r²SCAN run on BaPb(CN2)2 (R-3m) finished: cell volume per atom = 19 Å^3/atom
r²SCAN+rVV10 run on BiLi2O2I (Pmm2) finished: calculated direct gap Eg^dir = 2.60 eV
HSE run on GaCuSi2P4 (I-42m) finished: calculated band gap Eg = 1.2 eV
r²SCAN run on Ba4Rb2Si2O9 (I4/m) finished: net magnetization = 0.0 Bohr magnetons per atom
r²SCAN+U run on Cr3FeCu4O8 (R-3m) finished: E_form = -1.6 eV atom⁻¹
GGA-PBE run on Ti2BO4 (Fd-3m) finished: cell volume per atom = 9 Å^3/atom
r²SCAN+rVV10 run on PbCa2Cl6 (R-3m) finished: calculated density = 3.23 g/cm^3, E_compound − E_competing phases = 59 meV atom⁻¹, atomisation energy per atom = 4.01 eV atom⁻¹
r²SCAN run on SrRhF7 (P21) finished: calculated density = 3.91 g/cm^3, E_compound − E_competing phases = 17 meV atom⁻¹, atomisation energy per atom = 3.96 eV atom⁻¹
r²SCAN+U run on Ba4CoO5 (P4/nmm) finished: maximum on-site magnetic moment = 2.52 Bohr magnetons, saturation magnetization = 0.18 T
r²SCAN+rVV10 run on FeCrO4H2 (Pm) finished: calculated density = 4.05 g/cm^3, E_compound − E_competing phases = 44 meV atom⁻¹, atomisation energy per atom = 4.78 eV atom⁻¹
GGA-PBE run on Bi3Ba2 (Pmmm) finished: net magnetization = 0.0 Bohr magnetons per atom
r²SCAN run on rhodium germanide (RhGe) (P6_3/mmc) finished: bulk modulus B0 = 178 GPa
PBEsol+DMFT at 600 K run on MnF3 (C2/c), double counting: following, kelvin: 600 finished: DMFT magnetic-ion character of the band-edge states (lesser of the two edge values, 0 if there is no gap or a broad band defines it) = 79 %
r²SCAN run on InPd2KTe4 (I-42m) finished: E_form = -0.4 eV atom⁻¹
r²SCAN+D4 run on trichloroisocyanuric acid (C3O3N3Cl3) (Cm) finished: E_latt = 102.0 kJ mol⁻¹, E_latt (no dispersion correction) = 59.0 kJ mol⁻¹
r²SCAN run on Cs2ScRe(CN)6 (Fm-3m) finished: calculated density = 3.48 g/cm^3, E_compound − E_competing phases = -46 meV atom⁻¹, atomisation energy per atom = 5.99 eV atom⁻¹
r²SCAN+U run on lithium chromium oxide (LiCrO2) (I4_1/amd) finished: cell volume per atom = 9 Å^3/atom; vs experimental value: LiCrO2 (R-3m): volume 8.76 Å³/atom (diffraction)
HSE run on PbF3 (P4_2/mcm) finished: calculated direct gap Eg^dir = 3.21 eV
HSE06 with spin-orbit coupling run on alpha-sodium antimony disulfide finished: calculated band gap Eg = 1.4 eV; vs experimental value: optical gap 1.73 eV (at room temperature, by diffuse reflectance, on a powder)
HSE run on K2YBiSe4 (P2/m) finished: calculated direct gap Eg^dir = 2.58 eV
r²SCAN+rVV10 run on SnMgNa2Se4 (P2/c) finished: E_form = -1.1 eV atom⁻¹
optB86b-vdW run on PdCs3Br (Cmcm) (remark: the crystal is unstable) finished: ΔE for Br(s) release = 3.34 eV per Br atom
r²SCAN+rVV10 run on PtTe (R-3m) finished: calculated density = 11.26 g/cm^3, atomisation energy per atom = 4.53 eV atom⁻¹, DOS at EF = 0.493 per eV per atom
r²SCAN+U run on Li2VO6As (Pna2_1) finished: cell volume per atom = 11 Å^3/atom